DFT results

With HSE06, we obtain for TiRu2Si [Fm-3m] a theoretical direct gap Eg,dir of 1.261 eV.

With HSE06, we obtain for In2GaAlN4 [P3m1] a theoretical direct gap Eg,dir of 1.524 eV.

With HSE06, we obtain for SrMg2Bi2 [I4/mmm] (-1% biaxial strain in the (001) plane) a theoretical direct gap Eg,dir of 0.649 eV, a strain energy per atom of 1.582 meV per atom and an average of the two in-plane principal stresses (tension taken as positive) of -0.831 GPa.

Calculations on MgZnO2 [P-4m2] (-4.5% biaxial strain in the (001) plane, other dimensions held) with MS2 yield a theoretical direct gap Eg,dir of 1.921 eV. Experiment gives MgZnO2 (alloy, P63mc) a band gap of 4.5 eV (film).